Computed values

Task: estimate the r2SCAN+rVV10 result for Ba3BiAs (space group Cmmm).
Answer: volume 44 Å³ per atom

Q: What does r2SCAN give for monoclinic FeCoB2 (space group P2_1/m, no. 11)?
A: The volume is 8 Å³ per atom.

Q: What does r2SCAN give for rhombohedral Ra3Cu2H8 (space group R-3m, no. 166)?
A: The volume is 16 Å³ per atom.

Task: estimate the r2SCAN+rVV10 result for rhombohedral Tl4La3CeSe8 (space group R-3m, no. 166).
Answer: volume 32 Å³ per atom

Task: estimate the r2SCAN+rVV10 result for La8P3S5 (space group R-3m).
Answer: volume 26 Å³ per atom

Q: What does r2SCAN+rVV10 give for trigonal NaBaPuCl6 (space group P-31c, no. 163)?
A: The volume is 31 Å³ per atom.

Q: What does r2SCAN give for CsCl-type CaTl (space group Pm-3m)?
A: The volume is 29 Å³ per atom.
In experiments on CaTl (Pm-3m), the volume is 28.47 Å³/atom (diffraction).

Task: estimate the r2SCAN+U result for rhombohedral LiNi2TeO6 (space group R3, no. 146).
Answer: volume 10 Å³ per atom

Q: What does r2SCAN give for monoclinic Ag5Au2Ga2 (space group C2/m, no. 12)?
A: The volume is 18 Å³ per atom.

Task: estimate the r2SCAN result for monoclinic TlNpO4 (space group C2/c, no. 15).
Answer: volume 17 Å³ per atom

Q: What does r2SCAN give for orthorhombic K5MnH8 (space group Cmmm, no. 65)?
A: The volume is 20 Å³ per atom.

Task: estimate the r2SCAN+rVV10 result for monoclinic Ba8AsN2 (space group C2/m, no. 12).
Answer: volume 53 Å³ per atom